Rb2PbO3 (Cmc21): theory against experiment

Volume
- calculated, DFT-HSE06: 20.54 Å³/atom
- calculated, DFT-PBEsol: 20.16 Å³/atom
- calculated, r2SCANh: 20.23 Å³/atom
- calculated, optPBE-vdW: 21.21 Å³/atom
- calculated, PET-OMat-S (machine-learned potential): 21.44 Å³/atom
- calculated, SevenNet-0 (machine-learned potential): 21.41 Å³/atom
- calculated, DFT-r2SCAN: 20.42 Å³/atom
- calculated, HSE06+D3: 19.48 Å³/atom
- calculated, r2SCAN+rVV10: 19.96 Å³/atom
- calculated, DFT-PBE: 21.37 Å³/atom
- calculated, r2SCAN+rVV10+SOC: 19.92 Å³/atom
- calculated, PET-MAD-S 1.6 (machine-learned potential): 20.51 Å³/atom
- calculated, vdW-DF-cx: 20.56 Å³/atom
- expt.: 20.34 Å³/atom (diffraction)